Computed values

Ba2N (R-3m) was studied in r2SCAN meta-GGA, where its (ρλ)_ab equals 24.36 10⁻¹⁶ Ω m² and its product of resistivity and electron mean free path along the c direction equals 103.9 10⁻¹⁶ Ω m².
Within r2SCAN meta-GGA, AuCu3-type YIn3 (Pm-3m, cubic) (at 2 gigapascals) is found to have a volume of 24 A^3/atom. In experiments on YIn3 (Pm-3m) at ambient pressure, the volume is 24.33 Å³/atom (diffraction).
Within DFT (PBEsol), HfPdSi (F-43m) is found to have a harmonic average of the effective mass of holes over crystal directions of 0.533 m_e, a G_VRH of 64.93 GPa, a VRH Young's modulus of 171.6 GPa, an elastic stiffness constant C11 of 219.5 GPa and an elastic stiffness constant C12 of 130.4 GPa.
Within HSE06 hybrid DFT, rock-salt sodium bromide is found to have a theoretical direct gap Eg,dir of 5.274 eV. Experiment gives it a band gap of 7.5 eV (rock-salt, approximate).
CaAl2Si2-type BaMg2As2 was studied in GW (G₀W₀@PBE), where its theoretical bandgap energy equals 1.7 eV.
AlBP2 (P3m1) was studied in WC, where its average electron effective mass equals 0.28 m_e.
Within DFT (PBEsol), LaCu2 (P6/mmm, hexagonal) (uniaxially strained by +2.4% along [0001], zero transverse strain) is found to have an electron-phonon resistivity at 300 K of 18 μΩ-cm.
Within r2SCAN meta-GGA, B2 CoGa (Pm-3m) (remark: without LO-TO splitting) is found to have a highest optical phonon frequency at Γ of 245 cm^-1.
Within PET-OMAD-S (machine-learned potential), Y4BiAs3 (Pm-3m) is found to have a G_VRH of 42.86 GPa, a VRH Young's modulus of 107.8 GPa, a max. Γ phonon freq. (computed cell) of 209.5 cm^-1, an excess enthalpy over a mechanical mixture of Fm-3m YAs and Fm-3m YBi of 72.06 meV per atom, a Poisson's ratio (Hill) of 0.258 and a polycrystalline P-wave velocity of 4.524 km/s.
Within PET-OMat-S (machine-learned potential), zirconium monosulfide (ZrS) (P4/nmm, tetragonal) (shear strain of +4.5% between the [100] and [001] directions) is found to have an energy relative to the unstrained structure of 1.231 meV per atom and a shearing stress of 0.637 GPa.
Within RPBE, rock-salt TiN (Fm-3m) is found to have a volume of 10 A^3/atom. When TiN (Fm-3m) is measured, the volume is 9.51 Å³/atom (diffraction).
B1 silver(I) bromide was studied in GFN1-xTB (tight binding), where its average electron effective mass equals 0.60 m_e. Experimentally, it has an electron mass of 0.288 m_e (rocksalt, polaron mass, cyclotron resonance).
antifluorite disodium selenide (Fm-3m, cubic) (at 2 gigapascals) was studied in HSE06@PBE, where its theoretical bandgap energy equals 3.2 eV.
Within SevenNet-0 (machine-learned potential), BeZnS2 (P3m1, trigonal) (-1% axial strain in the [0001] direction) is found to have an energy relative to the unstrained structure of 0.716 meV per atom and a uniaxial tensile stress (negative in compression) of -1.326 GPa.
Sc2InN3 (I4/mmm) (+2.4% uniaxial strain along [001]) was studied in HSE06 hybrid DFT, where its theoretical bandgap energy equals 1.5 eV.
ThCr2Si2-type SrCo2Si2 was studied in DFT-LDA, where its density of electronic states g(E) within roughly 0.2 eV on either side of the Fermi level equals 0.419 states/eV per atom.
Within DFT (PBEsol), niobium monophosphide (NbP) (P-6m2, hexagonal) is found to have a density of electronic states g(E) within roughly 0.2 eV on either side of the Fermi level of 0.254 states/eV per atom, a mean Fermi velocity ⟨vF⟩ of 3.148 10⁵ m/s, a polarization-averaged intraband plasma energy of 2.263 eV, an ωp (basal plane) of 1.993 eV, a free-carrier plasma energy in the c direction of 2.725 eV and a direction-averaged resistivity scaling figure of merit (ρ0λ) of 39.30 10⁻¹⁶ Ω m².
CdAu5 (F-43m, cubic) was studied in DFT (PBEsol), where its formation energy per atom equals 0.0 eV/atom.
Within rSCAN, CoOsAl2 (P4/mmm) is found to have a density of electronic states g(E) within roughly 0.4 eV on either side of the Fermi level of 0.605 states/eV per atom and an excess enthalpy over a mechanical mixture of Pm-3m OsAl and Pm-3m CoAl of 7.387 meV per atom.
Within DFT (PBEsol), NbMoAlC (P-6m2) is found to have an a-axis lattice constant of 3.051 angstrom, a c-axis lattice parameter of 13.57 angstrom, a density of 6.913 g/cm^3 and an avg. NN distance rNN of 2.294 angstrom.
rock-salt NbC (Fm-3m) (+2.4% uniaxial strain along [110]) was studied in MEAM (force field), where its energy relative to the unstrained structure equals 8.926 meV per atom and its uniaxial tensile stress (negative in compression) equals 9.970 GPa.
Within DFT (PBEsol), Li3In2 (R-3m) is found to have a density of electronic states g(E) within roughly 0.2 eV on either side of the Fermi level of 0.209 states/eV per atom, a polarization-averaged intraband plasma energy of 5.442 eV, an ωp (basal plane) of 5.786 eV, a free-carrier plasma energy in the c direction of 4.680 eV, a direction-averaged resistivity scaling figure of merit (ρ0λ) of 16.65 10⁻¹⁶ Ω m² and a (ρλ)_ab of 14.89 10⁻¹⁶ Ω m².
RuIr (P-6m2, hexagonal) was studied in DFT-LDA, where its volume equals 13 A^3/atom.
calcium acetylide (CaC2) (I4/mmm, tetragonal) (at 15 gigapascals) was studied in DFT (PBEsol), where its a-axis lattice constant equals 3.569 angstrom, its c-axis lattice parameter equals 6.117 angstrom, its density equals 2.732 g/cm^3, its avg. NN distance rNN equals 1.646 angstrom, its shortest C–X distance (X in the first shell) equals 1.254 angstrom and its d_max from C to its first coordination shell equals 1.254 angstrom. When CaC2 (C11 tetragonal, I4/mmm) at ambient pressure is measured, the density is 2.22 g/cm³. When CaC2 (I4/mmm) at ambient pressure is measured, a = 3.89, c = 6.38 Å.
alpha-calcium difluoride (at 10 gigapascals) was studied in PBE0@PBE, where its theoretical bandgap energy equals 10.9 eV. Measurements on CaF2 (Fm-3m) at ambient pressure find a band gap of 12.0 eV (approximate value).
Within PBE+rVV10L, Nb2C (P-3m1) (at 6 GPa) is found to have a density of electronic states g(E) within roughly 0.2 eV on either side of the Fermi level of 0.458 states/eV per atom and a mean Fermi velocity ⟨vF⟩ of 3.121 10⁵ m/s.
rock-salt YAs (Fm-3m) was studied in optB86b-vdW, where its volume equals 24 A^3/atom. In the lab, it shows a volume of 24.21 Å³/atom (diffraction).
Within revPBE+D3(BJ), ZnO (F-43m) is found to have a theoretical bandgap energy of 0.8 eV. When ZnO (F-43m) is measured, the band gap is 3.27 eV (zinc blende).
TiPtCoAl (P4mm) was studied in DFT (PBEsol), where its formation energy per atom equals -0.7 eV/atom.
Al2CGe (P63/mmc, hexagonal) was studied in r2SCAN meta-GGA, where its theoretical bandgap energy equals 0.0 eV.
Ga2PSb (P-4m2, tetragonal) was studied in DFT (PBEsol) (remark: doubtful: the gap is so narrow that the bands may be crossed or inverted), where its theoretical bandgap energy equals 0.1 eV.
Within r2SCAN meta-GGA, rock-salt calcium monotelluride (at 1.5 gigapascals) is found to have an average electron effective mass of 0.35 m_e.